{"compound": "PbBi", "space_group": "Pm-3m", "method": "PBE+D3", "density of states within about 0.2 eV of the Fermi level [states/eV per atom]": 0.598, "mean Fermi velocity [10⁵ m/s]": 11.77}
{"compound": "WVS4", "system": "sheet", "method": "LDA", "density of states within about 0.2 eV of the Fermi level [states/eV per atom]": 0.498}
{"compound": "AgAuSn8", "space_group": "C222", "method": "LAK", "density of states within about 0.2 eV of the Fermi level [states/eV per atom]": 0.407}
{"compound": "SnCuO2", "space_group": "P4/nmm", "method": "rev-vdW-DF2", "density of states within about 0.2 eV of the Fermi level [states/eV per atom]": 0.376}
{"compound": "ZrPd5", "space_group": "F-43m", "method": "PBE", "density of states within about 0.2 eV of the Fermi level [states/eV per atom]": 0.729}
{"compound": "B27 iron monoboride", "system": "non-spin-polarized", "method": "PW91", "density of states within about 0.2 eV of the Fermi level [states/eV per atom]": 1.252}
{"compound": "Ti2AlN", "space_group": "P6_3/mmc", "system": "ε_biax = +0.5% in the (10-10) plane", "method": "PBE", "density of states within about 0.2 eV of the Fermi level [states/eV per atom]": 0.471}
{"compound": "B1 hafnium(III) nitride", "expt.": "shear modulus = 202 GPa (cubic), Young's modulus = 411 GPa (rock salt), C11 = 679 GPa (rock salt), C12 = 119 GPa (295 K, neutron scattering)", "method": "PBEsol", "density of states within about 0.2 eV of the Fermi level [states/eV per atom]": 0.300, "mean Fermi velocity [10⁵ m/s]": 11.00, "shear modulus (Hill average) [GPa]": 170.6, "Young's modulus (Hill average) [GPa]": 428.7, "elastic constant C11 [GPa]": 657.0, "elastic constant C12 [GPa]": 112.1}
{"compound": "LuAuGe", "space_group": "P6_3mc", "system": "+1% axial strain in the [0001] direction", "method": "PBE", "remark": "doubtful", "density of states within about 0.2 eV of the Fermi level [states/eV per atom]": 0.150}
{"compound": "V6GaSn", "space_group": "Pm-3", "system": "spins ferromagnetic", "method": "SCAN", "density of states within about 0.2 eV of the Fermi level [states/eV per atom]": 1.103, "spin polarisation near the Fermi level [%]": -47.55, "largest spin moment on one atom [μB]": 0.385}
{"compound": "WNbS2Se2", "space_group": "P3m1", "system": "ε_biax = -1.5% in the (0001) plane", "method": "PBE+D3(BJ)", "density of states within about 0.2 eV of the Fermi level [states/eV per atom]": 0.458, "energy relative to the unstrained cell [meV/atom]": 7.070, "mean in-plane stress, positive in tension [GPa]": -3.727}
{"compound": "Mo2O3S3", "space_group": "C2/m", "system": "under 5 GPa", "method": "PBEsol", "density of states within about 0.2 eV of the Fermi level [states/eV per atom]": 0.323}